DFT results

Compound, Symmetry, Case, Functional, Remark, Atomic volume [Å³ per atom], experiment
cubic MnFeIn4O8, "F-43m, #216", +2% biaxial strain in the (001) plane, MACE-MPA-0 (machine-learned potential), not the ground state, 14.0, -
AuCu3-type YSn3, -, -2.4% uniaxial strain along [111], r2SCAN meta-GGA, -, 25.7, -
monoclinic Li3TiAl2O6, "C2/m, #12", -, PET-OMat-S (machine-learned potential), -, 8.8, -
zinc-blende BP, "F-43m, #216", -2% uniaxial strain along [110], r2SCAN meta-GGA, -, 11.5, unstrained BP (F-43m): volume = 11.68 Å³/atom (diffraction)